Ga6AlSb7 (R3m, #160) by r2SCAN => unit-cell edge length a 4.342 Å, unit-cell parameter c 74.42 Å, calculated density 5.321 g/cm^3, average nearest-neighbor distance 2.656 Å
Ru3PtAl4 (Pmmm) by HSE06 (remark: doubtful: it includes the strain energy of another functional's geometry) => enthalpy of formation -1.03 eV atom⁻¹
KMgCuS2 (P2/c, #13), P = 4.5 GPa by PET-OMat-S+D3(BJ) (machine-learned potential) (remark: without LO-TO splitting) => maximum zone-center phonon frequency (no LO-TO splitting) 445 cm⁻¹
MgAg2SiS4 (I-42m, #121) by r2SCAN (remark: without LO-TO splitting) => maximum zone-center phonon frequency (no LO-TO splitting) 505 cm⁻¹
CsH (R3m, #160) by AFQMC => crystal binding energy relative to isolated atoms 1.789 eV atom⁻¹ [observed: CsH (Fm-3m): cohesive energy = 82 kcal/mol]
Tl2Ga2AlN5 (R3m) by PBEsol => enthalpy of formation -0.05 eV atom⁻¹
MgZn2Ge3As6 (C2) by HSE06 => average volume per atom 23.4 Å³ per atom
Ti3Pt2PdCu2Al (Amm2, #38) by PBEsol => incompressibility 180 GPa
Sr2BiSb2 (Immm, #71), at the lattice parameters of Ba2BiSb2 by PBEsol (remark: without LO-TO splitting) => maximum zone-center phonon frequency (no LO-TO splitting) 124 cm⁻¹
Li2MgCdN2 (R3m, #160) by r2SCANh => calculated minimum direct band gap 1.470 eV
Ti3Ni (P4/mmm, #123) by OFR2 => average volume per atom 14.9 Å³ per atom
2H-WS2 (P63/mmc) by PET-OMat-S+D3(BJ) (machine-learned potential) => average volume per atom 17.6 Å³ per atom [observed: volume = 17.68 Å³/atom (diffraction)]
BaAu2GeTe4 (I222, #23) by M11 => calculated band gap 4.42 eV
perovskite KZnF3 (Pm-3m), at 15 GPa by MACE-MPA-0 (machine-learned potential) => average volume per atom 12.1 Å³ per atom [observed: KZnF3 (Pm-3m) at ambient pressure: volume = 13.29 Å³/atom (diffraction)]
Rb2LiMoF6 (Fm-3m, #225) by r2SCAN => net spin moment 0.30 μB per atom
CdSn2O5 (Cmcm, #63), at the lattice parameters of ZnSn2O5 by DD-r2SCANH+SOC => calculated band gap 3.80 eV
BeS (R-3m, #166) by HSE06+D3 => highest Gamma-point phonon wavenumber of the calculated cell 699.1 cm⁻¹
LaPtBiO6 (P312, #149) by PBEsol (remark: doubtful) => hole effective mass (harmonic mean over directions) 1.904 m0
Tl3TeCl (C2/m, #12) by r2SCAN => effective mass of electrons 0.49 m0
KBrF (I4/mmm) by PBEsol => static dielectric constant ε_0 8.5
TiMoSSe3 (P3m1), +0.8% biaxial strain in the (0001) plane by r2SCAN+D3(BJ) => lowest Γ-point phonon frequency excluding acoustic modes (imaginary reported as negative) 25.54 cm⁻¹
Sr2Pb (Fm-3m, #225) by PET-OMat-S (machine-learned potential) (remark: without LO-TO splitting) => maximum zone-center phonon frequency (no LO-TO splitting) 104 cm⁻¹
Mn7Al2 (P-3m1) by HSE03 => calculated band gap 0.00 eV
Mg2Pb3S3Se2 (R-3m), +1% biaxial strain in the (10-10) plane by r2SCAN+rVV10+SOC => calculated band gap 0.45 eV
Zr2SSeTe2 (P3m1, #156) by rVV10 => lowest Γ-point phonon frequency excluding acoustic modes (imaginary reported as negative) 23.88 cm⁻¹
WAlO4 (Cmmm, #65), +2% biaxial strain parallel to (001) by r2SCAN => density of states N(E) averaged over approximately E_F ± 0.2 eV 0.173 states/eV per atom, strain energy 12.90 meV atom⁻¹, direction-averaged in-plane stress σ_ip (positive for tension) 10.12 GPa
Ba2ScNaO4 (P4/mmm, #123) by PBEsol => enthalpy of formation -2.66 eV atom⁻¹
Sc3Al2N5 (R-3m, #166), +3% biaxial strain parallel to (0001) by r2SCAN (remark: without LO-TO splitting) => maximum zone-center phonon frequency (no LO-TO splitting) 714 cm⁻¹
Sn6O (P-31m, #162) by HSE06 => density of states N(E) averaged over approximately E_F ± 0.2 eV 0.441 states/eV per atom, elastic modulus C11 54.17 GPa, elastic modulus C12 55.67 GPa, elastic modulus C13 51.65 GPa, elastic modulus C33 69.57 GPa, elastic modulus C44 3.45 GPa
LiTiPdAl (F-43m, #216) by PBEsol => incompressibility 126 GPa
V2RhC (R-3m, #166) by PBEsol => average volume per atom 11.2 Å³ per atom
CuAgB2O4 (C2, #5) by rVV10 => incompressibility 69 GPa